{"compound": "MoNi9Al2", "space_group": "P4/mmm, no. 123", "method": "vdW-DF3-opt1", "remark": "doubtful: the average over energy may be far from the value at the Fermi level itself, and can even change the other way", "density of states N(E) averaged over approximately E_F ± 0.4 eV [states/eV per atom]": 0.683}
{"compound": "Ba5ZnCd5", "space_group": "Amm2, no. 38", "method": "r2SCAN", "density of states N(E) averaged over approximately E_F ± 0.4 eV [states/eV per atom]": 0.867, "mixing energy relative to Ba5Zn6 and Ba5Cd6 in the P-6m2 structure [meV/atom]": 4.581}
{"compound": "Fe3Si", "space_group": "P4/mmm, no. 123", "method": "r2SCAN", "density of states N(E) averaged over approximately E_F ± 0.4 eV [states/eV per atom]": 0.809, "electron spin polarization in an energy window around E_F [%]": -25.04, "largest local spin magnetic moment μ_spin [Bohr magnetons]": 2.601, "measured": "Fe3Si (Fm-3m): ordered moment = 2.4 μB (for Fe)"}
{"compound": "Ta2CS2", "space_group": "C2/m, no. 12", "method": "OFR2", "density of states N(E) averaged over approximately E_F ± 0.4 eV [states/eV per atom]": 0.255}
{"compound": "Co8Si", "space_group": "I4/mmm, no. 139", "system": "point defect Fe_Co (next to 11 Co and 1 Si), 1 in 24", "method": "r2SCAN", "density of states N(E) averaged over approximately E_F ± 0.4 eV [states/eV per atom]": 0.760, "electron spin polarization in an energy window around E_F [%]": -62.01, "total spin moment m_s of the cell [Bohr magnetons]": 42.7, "largest local spin magnetic moment μ_spin [Bohr magnetons]": 2.860}
{"compound": "CaLaCo4P4", "space_group": "P4/mmm, no. 123", "system": "point defect B_i[0], 40-atom cell", "method": "GAM", "density of states N(E) averaged over approximately E_F ± 0.4 eV [states/eV per atom]": 0.627, "electron spin polarization in an energy window around E_F [%]": 0.24, "total spin moment m_s of the cell [Bohr magnetons]": 11.17, "largest local spin magnetic moment μ_spin [Bohr magnetons]": 0.738}
{"compound": "Ti2GaC", "space_group": "R3m, no. 160", "system": "point defect Al_Ga, 25% Al", "method": "LDA", "density of states N(E) averaged over approximately E_F ± 0.4 eV [states/eV per atom]": 0.440}
{"compound": "Hf2ZrVN4", "space_group": "R3m", "system": "Sc substituting for Hf (site 2 of 2), 1 in 8", "method": "r2SCAN", "remark": "doubtful: the cells may differ in a second way, such as a distortion that only some of them made, so their differences needn't come from the stated change", "density of states N(E) averaged over approximately E_F ± 0.4 eV [states/eV per atom]": 0.376}
{"compound": "PdCu5Zn6", "space_group": "Cmmm, no. 65", "system": "point defect Vac_Cu[0] (site 2 of 3), 36-atom cell", "method": "HSE06", "density of states N(E) averaged over approximately E_F ± 0.4 eV [states/eV per atom]": 0.239}
{"compound": "Ti2Ni3Si4", "space_group": "P-3m1, no. 164", "method": "r2SCAN+SOC", "density of states N(E) averaged over approximately E_F ± 0.4 eV [states/eV per atom]": 0.380}
{"compound": "YSc2Al", "space_group": "P4/mmm, no. 123", "system": "point defect Sc_Al[0], 32-atom cell", "method": "SCAN+rVV10", "density of states N(E) averaged over approximately E_F ± 0.4 eV [states/eV per atom]": 1.218}
{"compound": "Nb4BC7", "space_group": "P-6m2, no. 187", "method": "PBEsol", "density of states N(E) averaged over approximately E_F ± 0.4 eV [states/eV per atom]": 0.360, "maximum phonon frequency at Γ (simulation cell) [cm-1]": 1105}
{"compound": "Ti2AlC MAX phase", "space_group": "P63/mmc", "method": "LDA", "density of states N(E) averaged over approximately E_F ± 0.4 eV [states/eV per atom]": 0.410}
{"compound": "Ba2TaAs3", "space_group": "Cmcm", "system": "neutral Cu interstitial, 24-atom cell", "method": "N12-SX", "density of states N(E) averaged over approximately E_F ± 0.4 eV [states/eV per atom]": 0.179}
{"compound": "NbWS3Se", "space_group": "P3m1, no. 156", "system": "point defect P_Se (site 1 of 2), 25% P", "method": "HSEsol", "density of states N(E) averaged over approximately E_F ± 0.4 eV [states/eV per atom]": 0.402}
{"compound": "Pd6Cu2Ge", "space_group": "P-62m, no. 189", "method": "r2SCAN", "density of states N(E) averaged over approximately E_F ± 0.4 eV [states/eV per atom]": 0.524}
{"compound": "Ti2CuH2", "space_group": "I4/mmm, no. 139", "system": "point defect Ni_Cu, 1 in 5", "method": "optPBE-vdW", "remark": "doubtful: it relaxed to a cell whose proportions differ from the given one's by over 8%", "density of states N(E) averaged over approximately E_F ± 0.4 eV [states/eV per atom]": 0.810}
{"compound": "RhGa4Al", "space_group": "I4/mcm, no. 140", "method": "OFR2", "density of states N(E) averaged over approximately E_F ± 0.4 eV [states/eV per atom]": 0.356}
{"compound": "Cu7P", "space_group": "Fm-3m, no. 225", "system": "point defect P_Cu[0] (next to 12 Cu), 32-atom cell", "method": "r2SCAN", "density of states N(E) averaged over approximately E_F ± 0.4 eV [states/eV per atom]": 0.268}
{"compound": "MoSi2-type Ti2Pd", "system": "point defect Ag_Pd, 1 in 9", "method": "r2SCAN", "density of states N(E) averaged over approximately E_F ± 0.4 eV [states/eV per atom]": 0.709}
{"compound": "SrAu3Sn3", "space_group": "Pmmn, no. 59", "system": "point defect Vac_Au[0] (6-fold site), 28-atom cell", "method": "HSE06", "density of states N(E) averaged over approximately E_F ± 0.4 eV [states/eV per atom]": 0.293}
{"compound": "B20 PdAl", "system": "point defect Ge_Al, 1 in 16", "method": "r2SCAN", "density of states N(E) averaged over approximately E_F ± 0.4 eV [states/eV per atom]": 0.208}
{"compound": "Sc2VIr5B2", "space_group": "P4/mbm, no. 127", "system": "point defect C_B, 1 in 8", "method": "PBEsol", "density of states N(E) averaged over approximately E_F ± 0.4 eV [states/eV per atom]": 0.524, "electron spin polarization in an energy window around E_F [%]": 14.47, "largest local spin magnetic moment μ_spin [Bohr magnetons]": 0.453}
{"compound": "Mg2Cu3Ga", "space_group": "P63/mmc, no. 194", "system": "point defect Sn_Ga, 1 in 6", "method": "HSE06", "density of states N(E) averaged over approximately E_F ± 0.4 eV [states/eV per atom]": 0.214}